DFT-HSE06 gives MgMo2O4 (space group Fd-3m) a computed direct gap E_g^dir of 2.62 eV and a volumetric mass density of 5.71 g/cm³.

In the lab, V2NiO6 (P-1) shows a volume of 10.88 Å³/atom (diffraction). DFT-HSE06 gives triclinic V2NiO6 a volume of 11.0 Å^3/atom.

r2SCAN+rVV10 predicts that Rb2TeSe4 (space group C2/m) has a computed direct gap E_g^dir of 1.30 eV.

DFT-PBEsol gives an YGe2(170) slab (space group Cmmm) an E_surf of 0.84 J/m2.

DFT-r2SCAN predicts that Pt12MnTa3 (space group Im-3m) (remark: the magnetic order is undecided) has a magnetization M of 0.32 μ_B/atom.

r2SCAN+U gives Ti7MnF24 (space group P-1) a volumetric mass density of 3.12 g/cm³ and an energy above the convex hull of competing phases of 4 meV atom⁻¹.

DFT-r2SCAN gives ScAu4 (space group I4/m) a volumetric mass density of 15.63 g/cm³, an energy above the convex hull of competing phases of -36 meV atom⁻¹, an energy of cohesion of 4.10 eV atom⁻¹ and a D(E_F) of 0.29 per eV per atom.

DFT-r2SCAN predicts that delafossite ScAgO2 (space group R-3m) has a magnetization M of 0.00 μ_B/atom.